DFT results

monoclinic ordered W0.25Mo0.75N (space group C2/m), uniaxially strained by +1% along [001]; PBEsol; average volume per atom 9.9 Å³/atom
orthorhombic N3Cl (space group Cmc2_1), at 1 GPa; vdW-DF; average volume per atom 17.3 Å³/atom
tetragonal InTaNi2 (space group P4/mmm); PBEsol; average volume per atom 14.8 Å³/atom
triclinic C22H25Br2NO2S2Ge (space group P-1); HSE06+D3(BJ); average volume per atom 11.1 Å³/atom
orthorhombic ordered Cd0.25Zn0.75Se0.75Te0.25 (space group Imm2); PET-MAD-S 1.6+D3(BJ) (machine-learned potential); average volume per atom 25.2 Å³/atom
tetragonal TlHBr2 (space group I4/mcm); PBEsol; average volume per atom 26.7 Å³/atom
orthorhombic BeSiN2, -1.5% equibiaxial strain in (001); r2SCAN; average volume per atom 8.1 Å³/atom; vs experimental value: unstrained BeSiN2 (Pna21): volume = 8.36 Å³/atom (diffraction)
Nb2C (space group P-3m1); r2SCAN; average volume per atom 14.1 Å³/atom
monoclinic Pd2Au3In2 (space group C2/m); MACE-MPA-0 (machine-learned potential); average volume per atom 18.2 Å³/atom
rhombohedral Sc2Se2S (space group R3m); rev-vdW-DF2; average volume per atom 23.1 Å³/atom
SnGe (space group F-43m); PET-OMat-S (machine-learned potential); average volume per atom 30.0 Å³/atom
orthorhombic Pt5Ag3 (space group Amm2), -0.5% equibiaxial strain in (001); PBEsol; average volume per atom 15.4 Å³/atom
trigonal SrPbO2 (space group P-3m1); r2SCAN; average volume per atom 17.2 Å³/atom
hexagonal Rb2KAs (space group P6_3/mmc); HSE06; average volume per atom 41.1 Å³/atom
tetragonal TiCo2Sn (space group P4/mmm); MACE-MPA-0 (machine-learned potential); average volume per atom 14.2 Å³/atom; vs experimental value: TiCo2Sn (Fm-3m): volume = 13.91 Å³/atom (diffraction)
cubic Sr2UCdO6 (space group Fm-3m); SevenNet-l3i5 (machine-learned potential); average volume per atom 16.0 Å³/atom